First-principles data

Cu3 S3 Sc1 (R-3)
functional: HSE06
volume: 16.6 Å³ per atom

Mn1 V2 (I4/mmm)
functional: r²SCAN
volume: 12.3 Å³ per atom

VO (P63/mmc)
functional: r²SCAN
volume: 9.6 Å³ per atom
measured: VO (Fm-3m): volume = 8.57 Å³/atom (diffraction)

Lu5 Sn3 (P6_3/mcm)
functional: r²SCAN
volume: 26.1 Å³ per atom